First-principles data

Experimentally, S (R-3) at ambient pressure has a highest zone-centre phonon of 471 cm⁻¹ (183 K, Raman).
Q: What does PET-OMAD-S+D3(BJ) (machine-learned potential) give for rhombohedral S (space group R-3) (at 1.5 GPa) (remark: without LO-TO splitting)?
A: The highest phonon wavenumber at q = 0 (without LO–TO splitting) is 443 cm-1.

Task: estimate the rSCAN result for CsK2AsO4 (space group I-42m).
Answer: effective mass of electrons 0.44 m0

In the lab, Mg0.5Zn0.5O (alloy, P63mc) shows a band gap of 4.5 eV (film).
Q: What does GGA-PBEsol give for ordered Mg₀.₅Zn₀.₅O (space group I-42d, tetragonal)?
A: The calculated electronic band gap is 1.93 eV.

Q: What does HSE06+D3 give for CuSnO2 (space group Imma) (remark: not the ground state)?
A: The cell volume per atom is 17.2 A^3/atom.

Task: estimate the GGA-PBEsol result for ordered MnP₀.₂₅Sb₀.₆₂₅As₀.₁₂₅ (space group Cm, monoclinic).
Answer: net magnetization 0.93 μ_B/atom

Task: estimate the rVV10 result for lutetium tantalum sulfide (LuTaS₄) (space group P2/m, monoclinic).
Answer: B0 39 GPa

Task: estimate the AM05 result for potassium scandium niobium oxide (KSc₂NbO₆) (space group R3, rhombohedral) (remark: doubtful: it includes the strain energy of another functional's geometry).
Answer: heat of formation -3.04 eV atom⁻¹

Q: What does GGA-PBEsol give for intermetallic Ni₃Au₂Ga₂ (space group R-3m, rhombohedral)?
A: The cell volume per atom is 13.7 A^3/atom.

Task: estimate the r2SCAN+rVV10 result for InB₂As₃ (space group P6₃/m, hexagonal).
Answer: density of electronic states g(E) within roughly 0.4 eV on either side of the Fermi level 0.152 states/eV per atom

Q: What does HSE give for NaGeP (space group P6₃mc, hexagonal)?
A: The calculated minimum direct band gap is 1.976 eV.

Q: What does HSE give for Mg₄Sb₂S (space group I4/mmm, tetragonal)?
A: The heat of formation is -0.62 eV atom⁻¹.

Task: estimate the r²SCAN result for CsCl-type strontium monotelluride (space group Pm-3m, cubic) (at 1 GPa).
Answer: hole conductivity effective mass (directional harmonic mean) 0.274 m0 and median ħω of optical transitions 4.808 eV

Q: What does GGA-PBEsol give for indium gallium zinc oxide (space group R3m, rhombohedral) (+3% biaxial strain in the (11-20) plane, other dimensions held) (remark: doubtful)?
A: The hole conductivity effective mass (directional harmonic mean) is 0.909 m0.

Task: estimate the HSEsol result for AlAuSiO₄ (space group I-4, tetragonal).
Answer: calculated minimum direct band gap 2.794 eV

Q: What does Stillinger-Weber (force field) give for Hg₆S₃SeTe₂ (space group Cm, monoclinic) (remark: without LO-TO splitting)?
A: The highest phonon wavenumber at q = 0 (without LO–TO splitting) is 335 cm-1.

Q: What does r2SCAN+SOC give for lanthanum zinc germanide (LaZnGe) (space group P6₃/mmc, hexagonal) (on the lattice of CaZnGe)?
A: The calculated electronic band gap is 0.00 eV.